1. Hg3 Se2 Te1 (Cc, No. 9): DFT-PBEsol mean atomic volume 31 A^3/atom
2. potassium metatantalate (KTaO3) (C2/c, No. 15): DFT-r2SCAN mean atomic volume 16 A^3/atom; vs experimental value: KTaO3 (Pm-3m): volume 12.69 Å³/atom (298 K, diffraction)
3. Cu3Au-type Mn3Sb: DFT-PBEsol mean atomic volume 13 A^3/atom
4. As1 Bi3 S3 (P2_1/m, No. 11): DFT-HSE06 mean atomic volume 28 A^3/atom
5. Ti3Nb2Al2 (R-3m): DFT-PBEsol mean atomic volume 17 A^3/atom
6. Al2 Ni1 Rh1 (Fm-3m, No. 225): DFT-r2SCAN mean atomic volume 13 A^3/atom
7. CaMg3Nb2N6 (P1): DFT-PBEsol mean atomic volume 13 A^3/atom
8. δ-titanium(II) hydride (Fm-3m, No. 225): DFT-PBEsol mean atomic volume 7 A^3/atom; vs experimental value: volume 7.42 Å³/atom (diffraction)